Calculated properties

Calculations on BaRhO2 in Cmcm, #63 with MACE-MPA-0 (machine-learned potential) yield a volume of 17.5 Å³ per atom.
With r2SCAN, we obtain for hexagonal Gd2O3 in P-3m1 (-1.2% biaxial strain in the (10-10) plane) (remark: without LO-TO splitting) a highest zone-center phonon of 481 cm⁻¹. Experimentally, unstrained Gd2O3 (Ia-3) has a highest zone-centre phonon of 569 cm⁻¹ (powder, Raman).
Calculations on Rh5Mg in Cmmm, #65 with HSE12 (remark: without LO-TO splitting) yield a highest zone-center phonon of 315 cm⁻¹.
Calculations on CsAcS2 in P6_3/mmc, #194 with r2SCAN yield a volume of 35.2 Å³ per atom.
Calculations on La2MgO2 in I4/mmm, #139 with PBEsol yield an elastic constant C33 of 37.55 GPa, an elastic constant C44 of 16.75 GPa, a Drude plasma energy (mean over directions) of 3.227 eV, a Drude plasma energy (in the basal plane) of 3.587 eV, a Drude plasma energy (along c) of 2.346 eV and a resistivity times mean free path, ρλ (mean over directions) of 17.80 10⁻¹⁶ Ω m².
With PBEsol, we obtain for ordered Ba0.5Sr0.5As in P-6m2, #187 a shear modulus (Hill average) of 21.82 GPa, a Young's modulus (Hill average) of 55.27 GPa, an elastic constant C11 of 72.04 GPa, an elastic constant C12 of 36.29 GPa, an elastic constant C13 of 20.71 GPa and an elastic constant C33 of 60.77 GPa.
Calculations on half-Heusler TiCoSb in F-43m, #216 (-0.75% biaxial strain in the (001) plane) with PBEsol yield a hole mass (harmonic mean over directions) of 0.772 m_e, an energy relative to the unstrained cell of 2.022 meV/atom and a mean in-plane stress, positive in tension of -2.460 GPa. Experimentally, unstrained TiCoSb (half-Heusler C1b, F-43m) has a hole mass of 0.59 m_e (single crystal, light holes, ARPES).
Calculations on Hf2TiZr6Ag3 in Cmmm, #65 (+1.5% biaxial strain in the (001) plane) with PBEsol yield a theoretical band gap of 0.00 eV.
Calculations on HfIrRh2 in P4/mmm with r2SCAN (remark: doubtful: the average over energy may be far from the value at the Fermi level itself, and can even change the other way) yield a density of states within about 0.2 eV of the Fermi level of 0.777 states/eV per atom.
With r2SCAN+rVV10, we obtain for NbCoPd in Imm2, #44 a volume of 14.2 Å³ per atom.
With PBEsol, we obtain for ordered Sr0.5Ca0.5HfN2 in P4mm, #99 a theoretical band gap of 1.51 eV.
Calculations on IrPtNi2Si2 in P4mm with r2SCAN yield a density of 12.51 g/cm³, a mean distance to the nearest neighbour of 2.324 Å, a lattice constant a of 3.517 Å, a lattice constant c of 6.018 Å and a mean distance from the Pt site to its 13 nearest neighbours of 2.759 Å.